Compound & Space group & System & Functional & Remark & Result & observed \\
\hline
ScTi6Ru7 & R-3 & - & r²SCAN & - & compression modulus 216 GPa & - \\
tetragonal Sc1 Si1 Y1 & I4/mmm & - & GGA-PBEsol & the magnetic order is undecided & highest magnetic moment on any atom 0.10 Bohr magnetons; magnetization 0.07 T; absolute DOS spin polarization at E$_F$ 9 %; energy of the lowest non-ferromagnetic order relative to the ferromagnetic state 2 meV per magnetic atom & - \\
monoclinic Na1 Nb1 O5 Si1 & P2$_1$/c & - & r²SCAN & - & magnetic moment per atom 0.00 μB/atom & - \\
cubic Ca1 N27 Nb6 Zr20 & Fm$\bar{3}$m & - & r²SCAN & - & mean atomic volume 11.8 A^3/atom & - \\
rhombohedral Cs2 Ni1 O12 W3 & R32 & element: O & r²SCAN & - & surface oxygen vacancy formation energy -0.10 eV & - \\
monoclinic C4 Ga1 V8 & C2/m & (001)-oriented surface & r²SCAN+rVV10 & - & surface formation energy 2.81 J/m^2 & - \\
rhombohedral O1 Se1 Zr1 & R$\bar{3}$m & - & r²SCAN+rVV10 & - & compression modulus 52 GPa & - \\
CaHf2N3 & P-3m1 & - & r²SCAN & - & formation energy -1.86 eV/atom & - \\
Cu3Au-type HfRh$_3$ & - & - & r²SCAN & - & mean atomic volume 15.0 A^3/atom & volume 14.96 Å³/atom (diffraction) \\
monoclinic Cd12 Gd1 Hg2 Li1 S16 & Cm & - & r²SCAN+rVV10 & the magnetic order is undecided & magnetic moment per atom 0.22 μB/atom & - \\
monoclinic Cd1 Na2 Se4 Ti1 & Pc & (101)-oriented surface & r²SCAN+rVV10 & - & surface formation energy 0.36 J/m^2 & - \\
Sm3Ru2In & Cmcm & - & rev-vdW-DF2 & - & density 9.42 g/cm³; ΔE vs. competing phases 101 meV atom⁻¹; DOS at the Fermi level 0.63 per eV per atom & - \\